Calculated properties

orthorhombic RuSeS(011) surface (Pmn21, #31) | r²SCAN (remark: may be polar) | E_surf: 1.26 J/m²
tetragonal Li2MgSiTe4 (I-42m, #121) | the study of doping limits (r2SCAN+rVV10, against HSE06's band edges) | p-type pinning energy relative to the VBM: 0.76 eV | n-type dopability limit below the conduction-band minimum (CBM): 0.89 eV | doping limit (lesser of n-type and p-type): 0.76 eV
monoclinic K2ZnZrSe4 (C2/m, #12) | r2SCAN+rVV10 | volume: 26.1 Å³ per atom
tetragonal zinc silicon phosphide (ZnSiP2) (P-4m2, #115) | r²SCAN | volume: 18.9 Å³ per atom
orthorhombic CsAgTe (Cmcm, #63) | HSEsol | theoretical minimum direct band gap: 2.79 eV | theoretical band gap including spin-orbit coupling: 2.40 eV | theoretical density: 4.94 g/cm³ | formation energy with respect to competing phases: 79 meV per atom
rhombohedral Hf4Ir2Pd2Sn2SbAs(01-12) surface (R3m, #160) | r²SCAN (remark: may be polar) | E_surf: 1.94 J/m²
tetragonal Sr12Ga4Al10O32Te (I-4, #82) | r²SCAN | shear modulus: 49 GPa | elastic modulus (E): 124 GPa
triclinic Pb7HgCr8O32 (P1, #1) | r²SCAN | theoretical density: 6.11 g/cm³ | cohesive energy: 4.60 eV/atom
Fe3Si (Fm-3m) | r²SCAN | volume: 11.1 Å³ per atom; vs experiment: volume = 11.34 Å³/atom (diffraction)
monoclinic Sc2Se2S (C2/m, #12) | r2SCANh | theoretical band gap: 1.57 eV
Ba2P2S6 (P21/c) | HSE | theoretical minimum direct band gap: 4.26 eV; vs experiment: band gap = 4.3 eV (powder, 295 K, UV-vis diffuse reflectance)
(SF6)(F2) (P-1) | G0W0 with the Bethe-Salpeter equation (from r2SCAN) | theoretical optical energy gap from BSE on top of G0W0: 3.77 eV | lowest zero-momentum exciton energy EX (G0W0/BSE): 3.77 eV | theoretical exciton binding energy included in the optical gap: 8.19 eV
cubic lanthanum zirconate (La2Zr2O7) (Fd-3m, #227) | r²SCAN | shear modulus: 89 GPa | elastic modulus (E): 228 GPa; vs experiment: shear modulus = 94.2 GPa (pyrochlore, ceramic, 298 K, fully dense value, ultrasonic pulse-echo), Young's modulus = 236.2 GPa (polycrystal, 95.5% dense, pulse-echo)
hexagonal Hf12TlPbGe4C6 (P-6, #174) | r²SCAN | net magnetic moment μ: 0.00 μB per atom
orthorhombic BeSiN2 (Pna21) | an optimally tuned hybrid (PBE-based) | theoretical band gap indirectness (E_dir − Eg) from the optimally tuned hybrid: 0.17 eV | SR exact-exchange weight from optimal tuning: 29.8 % | position variance ⟨r²⟩ − ⟨r⟩² of the tuning Wannier function: 1.21 Å²
TiSi4O10 (I-4) | HSE | volume: 17.1 Å³ per atom